[DFT (LDA)] Nb3Si2 in P4/mbm: energy of formation = -0.7 eV/atom
[DFT (LDA)] Mg2Hg3Zn3S8 in P3m1: hole mass (harmonic mean over directions) = 0.284 m_e
[DFT-PBEsol] Lu2OSeF2 in R-3m, -2% biaxial strain in the (11-20) plane: lowest optical phonon at the zone centre (negative if imaginary) = 55.23 cm⁻¹, mean electronic relative permittivity = 5.120, long-wavelength refractive index (mean over directions) = 2.263
[DFT-HSE06] Al3As4Ga2InSb2 in Cm, #8: calculated band gap = 0.8 eV
[DFT-HSE06] As2BiY3 in P-3m1, #164 (remark: without LO-TO splitting): top optical phonon = 208 cm-1
[DFT-PBEsol] rock-salt calcium telluride: volume = 31 Å³/atom; vs experiment: volume 31.93 Å³/atom (diffraction)
[DFT-r2SCAN] NiRuSi2 in Cm, #8: lattice constant a = 8.343 Å, lattice constant b = 2.925 Å, lattice constant c = 4.073 Å, density = 7.483 g/cm³, mean distance to the nearest neighbour = 2.381 Å, β of the conventional cell = 105.4 °
[DFT (LDA)] Ca4Se5Sr2Te in C2, #5, sheared by +1.12% between the [100] and [010] axes: calculated smallest direct gap = 2.344 eV
[DFT-r2SCAN] LiLuNiSn in F-43m, #216, +2% (001) biaxial strain, out-of-plane dimension fixed: energy relative to the unstrained cell = 8.720 meV/atom, mean in-plane stress, positive in tension = 4.014 GPa
[PET-OMAD-S (machine-learned potential)] Pd2ScZn2 in P-3m1, #164 (remark: doubtful: the cell is unstable against strain in DFT): shear modulus (Hill average) = 15.17 GPa, Young's modulus (Hill average) = 43.47 GPa, elastic constant C11 = 156.6 GPa, elastic constant C12 = 84.35 GPa, elastic constant C13 = 69.24 GPa, elastic constant C33 = 217.1 GPa
[DFT (LDA)] C2Mg2Sc3Sn2Ti in Fmmm, #69 (remark: doubtful: it includes the strain energy of another functional's geometry): energy of mixing from MgSc2CSn and MgTi2CSn in the P4/mmm structure = 9.091 meV/atom
[MS-PBEl] As4Mo2TaW in Pmm2, #25 (remark: doubtful: it includes the strain energy of another functional's geometry): energy of formation = -0.2 eV/atom
[DSH] tantala in Pmmn, #59, ε = +2% along [001], all other strain components zero: calculated band gap = 5.2 eV; vs experiment: Ta2O5 (phase not stated): band gap 4.0 eV (n-type)
[DFT-r2SCAN] InGaBAlP4 in Pm, -1.2% uniaxial strain along [001] (remark: without LO-TO splitting): top optical phonon = 635 cm-1
[DFT-HSE06] AgAuBa2Sb2 in Pc, #7, +0.5% [100] uniaxial strain: calculated band gap = 0.3 eV
[r2SCAN+rVV10] Pt5S3Se5Te2 in P3m1, #156, (0001) biaxial strain, ε = -1%: density of states within about 0.4 eV of the Fermi level = 0.230 states/eV per atom